Calculations on Pt2CdZn (P4/mmm, No. 123) with LDA yield a mean atomic volume of 14.8 A^3/atom. When Pt2CdZn (P4/mmm) is measured, the volume is 15.22 Å³/atom (diffraction). With PBE, we obtain for Ga5P4As (I-4m2, No. 119) a harmonic average of the effective mass of holes over crystal directions of 0.173 m₀. With PBE, we obtain for Sc2BiAlO6 (R3) a harmonic average of the effective mass of holes over crystal directions of 3.567 m₀. With PBEsol, we obtain for NbFeCo3Cu3 (P-4m2, No. 115) (ε = -3.6% along [001], all other strain components zero) a mean nearest-neighbour distance of 2.461 Å, a shortest center-to-vertex distance in the Nb coordination polyhedron of 2.530 Å and a longest Nb–X distance (X = first-shell neighbor) of 2.554 Å. Calculations on CoAg3 (P-6m2, No. 187) (+2% (0001) biaxial strain, out-of-plane dimension fixed) with PBE (remark: doubtful) yield a strain-induced change in total energy of 9.472 meV atom⁻¹. Calculations on Ti3CN2 (P-3m1, No. 164) with PBE yield an electronic DOS in a window of about ±0.2 eV centered on the Fermi energy of 0.395 states/eV per atom, a direction-averaged Drude plasma frequency of 6.431 eV, an intraband plasma energy for polarisation parallel to the basal plane of 6.399 eV, a free-carrier plasma energy in the c direction of 6.493 eV, a ρ × λ (directional average) of 7.750 10⁻¹⁶ Ω m² and an ab-plane ρ × λ of 7.880 10⁻¹⁶ Ω m². With LDA, we obtain for Ge3SSeTe (P3m1) an average electron effective mass of 0.32 m₀. Calculations on CuGaCr2Se6 (R3) (+1% uniaxial strain along [0001], other dimensions held) with HSEsol yield a total magnetic moment per atom of 0.45 μB/atom. With PBE0, we obtain for Mg5Se4Te (I-4m2) a calculated bandgap energy of 3.49 eV. With PET-OMat-S (machine-learned potential), we obtain for LaGaAs (I-4m2, No. 119) a mean atomic volume of 24.2 A^3/atom. Calculations on Ga3NO3 (P63/m, No. 176) ((0001) plane strained biaxially by -0.5%) with GLLB-SC yield a calculated bandgap energy of 1.54 eV. With GFN1-xTB (tight binding), we obtain for InGaP2 (P3m1, No. 156) ((0001) plane strained biaxially by -1.6%) a lowest optical phonon frequency at Γ (imaginary shown as negative) of 52.06 cm^-1. With GFN1-xTB (tight binding), we obtain for SiC (P3m1) a mean atomic volume of 11.5 A^3/atom. When SiC (R3m) is measured, the volume is 10.36 Å³/atom (diffraction). Calculations on In4NSb3 (Amm2, No. 38) with PET-OMat-S (machine-learned potential) yield a mean atomic volume of 30.5 A^3/atom. Calculations on HfZrTi2Si4 (Pmmm, No. 47) with r2SCAN yield a mean atomic volume of 16.2 A^3/atom. With r2SCAN, we obtain for Na4Ni3ZnF12 (Im-3m, No. 229) a total magnetic moment per atom of 0.10 μB/atom. With GFN1-xTB (tight binding), we obtain for SnGe7 (P3m1, No. 156) a mean atomic volume of 25.2 A^3/atom. With LDA, we obtain for InGaTe2 (P-3m1, No. 164) a mean atomic volume of 31.8 A^3/atom. Calculations on MgCoTi2O6 (R3) (+3.6% uniaxial strain along [1-100]) with HSEsol yield a total magnetic moment per atom of 0.30 μB/atom. With PBEsol, we obtain for Li2FeSe3 (Cm, No. 8) (remark: doubtful) a maximum local spin moment of 2.419 Bohr magnetons. Calculations on Cu (copper) with rVV10 yield an electronic DOS in a window of about ±0.2 eV centered on the Fermi energy of 0.307 states/eV per atom, a Fermi velocity averaged over the Fermi surface of 10.90 10⁵ m/s, an arithmetic mean of the Voigt and Reuss shear moduli of 47.74 GPa, a Young's modulus E in the Hill approximation of 128.2 GPa, a C11 of 168.4 GPa and a C12 of 119.1 GPa. When it is measured, the shear modulus is 48.3 GPa (293 K, isotropic aggregate), the Young's modulus is 130 GPa (fcc, 298 K), the C11 is 168 GPa (fcc, single crystal, 298 K) and the C12 is 122.1 GPa (fcc). With LAK, we obtain for Ta2Cr2TiC5 (I4/mmm, No. 139) (keeping the Ta2W2TiC5 lattice) an electronic DOS in a window of about ±0.2 eV centered on the Fermi energy of 0.339 states/eV per atom, a spin polarisation in the vicinity of the Fermi level of 57.27 % and a maximum local spin moment of 2.572 Bohr magnetons. With LDA, we obtain for GeScSb3Te7 (P3m1, No. 156) (remark: doubtful: the gap is so narrow that the bands may be inverted) a harmonic average of the effective mass of holes over crystal directions of 0.072 m₀. With PBEsol, we obtain for Au4Ag5Sn3 (P3m1, No. 156) ((0001) plane strained biaxially by -1.2%) a mean atomic volume of 18.3 A^3/atom. With MACE-MPA-0+D3(BJ) (machine-learned potential), we obtain for Ga8SnGeO16 (P-1, No. 2) (remark: without LO-TO splitting) an ω_max(Γ) of 742 cm^-1. With PBEsol, we obtain for BaCuTeF (P4/nmm, No. 129) an average electron effective mass of 0.33 m₀. Calculations on YScInN3 (Imm2, No. 44) with PW91 (remark: doubtful: it includes the strain energy of another functional's geometry) yield a heat of formation of -1.11 eV/atom. With PBEsol, we obtain for MgHfTiO5 (Amm2, No. 38) a transverse wave speed cT in a polycrystalline solid of 3.476 km s⁻¹ and a Debye temperature derived from elastic moduli of 502.3 K. With PBEsol+D3, we obtain for In2Al4AsPSb4 (P3m1, No. 156) (applied [1-100]–[11-20] shear of +3.38%) a calculated bandgap energy of 0.00 eV. Calculations on Na2MnO3 (C2/m) with rSCAN (remark: not the ground state) yield a calculated bandgap energy of 1.92 eV. With LDA, we obtain for AuCu (Amm2) an electronic DOS in a window of about ±0.2 eV centered on the Fermi energy of 0.245 states/eV per atom and a Fermi velocity averaged over the Fermi surface of 11.82 10⁵ m/s. With PBE+U, we obtain for BaGdAuAl3 (Fddd, No. 70) a heat of formation of -0.41 eV/atom.